Computed values

compound & space group & system & expt. & functional & remark & result \\
\hline
TaTiRu2Rh2Co2 & Pmmm & 2 + 2 superlattice & - & SevenNet-0 (machine-learned potential) & - & energy of formation -0.35 eV/atom \\
RuIr & P4/mmm & 3 + 3 superlattice & - & MACE-MPA-0 (machine-learned potential) & - & volume 14.2 Å³/atom \\
PtAs2 & C2/c & - & PtAs2 (cubic pyrite, Pa-3): bulk modulus 224 GPa (powder, synchrotron X-ray diffraction in diamond anvil cell) & DFT-PBEsol & - & bulk modulus 104 GPa \\
AlSb & F-43m & - & a = 6.14 Å (cubic), density 4.26 g/cm³ (300 K) & DFT-PBEsol & - & lattice constant a 6.168 Å; density 4.210 g/cm³; mean distance to the nearest neighbour 2.671 Å; mean distance from Sb to its 4 nearest neighbours 2.671 Å \\
Ni2SSe & P-6m2 & - & - & DFT-PBEsol & - & volume 13.8 Å³/atom \\
FeNiB$_2$ & Amm2, orthorhombic & - & - & PW91 & doubtful: it includes the strain energy of another functional's geometry & energy of formation -0.29 eV/atom \\
ZrPdSi$_2$ & Pmn2$_1$, orthorhombic & - & - & DFT-PBEsol & - & density of states within about 0.4 eV of the Fermi level 0.320 states/eV per atom \\
K$_2$TeCl$_6$ & Fm-3m, cubic & - & - & DFT (LDA) & - & theoretical band gap 2.12 eV \\